First-principles data

Ta₃W₂Mo₃ (#44), biaxially strained by -0.5% in the (010) plane | r²SCAN | cell volume per atom: 16.5 A^3/atom
AgCo₄ (#87), biaxially strained by +3% in the (001) plane | PET-OMat-S (machine-learned potential) | cell volume per atom: 12.4 A^3/atom
SiBi₄Te₇ (#164), biaxially strained by -0.75% in the (0001) plane | r²SCAN+rVV10 | cell volume per atom: 33.0 A^3/atom
RbLi2BiCl6 (R-3) | SevenNet-l3i5 (machine-learned potential) | cell volume per atom: 31.1 A^3/atom
BaLuLiS2Te (Cmcm) | PBEsol | cell volume per atom: 26.2 A^3/atom
Fe13Ni (Amm2), +0.75% biaxial strain in the (100) plane | PBEsol (remark: doubtful) | cell volume per atom: 10.1 A^3/atom
BiNS₂Cl₆ (#71) | PET-OMAD-S+D3(BJ) (machine-learned potential) | cell volume per atom: 24.3 A^3/atom
TaTi3C2Ge2 (Pmm2), -0.8% uniaxial strain along [001] | r²SCAN | cell volume per atom: 14.2 A^3/atom
V₂Re₇ (#164) | BLYP | cell volume per atom: 15.3 A^3/atom
Sn₃Te₄ (#166), biaxially strained by +1.5% in the (0001) plane | LDA | cell volume per atom: 31.2 A^3/atom
Rb₂Ag₂HfO₄ (#21) | PBEsol | cell volume per atom: 20.5 A^3/atom
Hg₂Zn₃Te₅ (#119), biaxially strained by -3% in the (001) plane | PBEsol | cell volume per atom: 29.8 A^3/atom
LuAlSi₂ (#164) | HSE06 | cell volume per atom: 18.9 A^3/atom
C₈H₇BrO₂ (#2), pressure: 2 GPa | PET-OMat-S+D3(BJ) (machine-learned potential) | cell volume per atom: 9.3 A^3/atom; vs experiment: C8H7BrO2 (P-1) at ambient pressure: volume = 10.70 Å³/atom (173 K, diffraction)
CuInSnTeSe₃ (#1), [010] axis strained uniaxially by +2.4% | PBEsol | cell volume per atom: 27.3 A^3/atom
Ti₆InGaN₂ (#123) | r²SCAN | cell volume per atom: 14.2 A^3/atom
Ni₃AgCuGa₃ (#25), biaxially strained by +0.75% in the (100) plane | PET-MAD-S 1.6 (machine-learned potential) | cell volume per atom: 13.1 A^3/atom
boron suboxide (#166) | MACE-MPA-0 (machine-learned potential) | cell volume per atom: 7.2 A^3/atom; vs experiment: volume = 7.34 Å³/atom (diffraction)
Pd₂Cu₁₃ (#2), biaxially strained by +3% in the (001) plane | r²SCAN | cell volume per atom: 12.2 A^3/atom
V₃Mn₂ReCo₃Pt₃ (#2), biaxially strained by +0.75% in the (100) plane | PET-OMat-S (machine-learned potential) | cell volume per atom: 13.0 A^3/atom
Hf₅SnN₈ (#216) | PET-OMAD-S (machine-learned potential) | cell volume per atom: 13.0 A^3/atom
Ni₄Au₃In₃ (#10) | MS1 | cell volume per atom: 16.4 A^3/atom
MoRu₃Ni₂ (#38), [100] axis strained uniaxially by +1% | PBEsol | cell volume per atom: 12.8 A^3/atom
C14H14N4O6 (P-1), at 1.5 GPa | r²SCAN+rVV10 | cell volume per atom: 8.0 A^3/atom; vs experiment: C14H14N4O6 (P-1) at ambient pressure: volume = 9.12 Å³/atom (100 K, diffraction)